Simulation summary

According to revTPSS, a (110) film of AlAs (about 14 Å thick, with Sb for the outermost As) has a calculated min. direct gap of 1.004 eV.
According to HSE06@PBE, the w-BN(112̄0) surface (P6₃mc) (7.6-Å-thick slab) has a calculated min. direct gap of 5.738 eV. In experiments on BN (hexagonal (layered), P63/mmc), the smallest direct gap is 6.42 eV (film, 300 K, photocurrent excitation spectroscopy).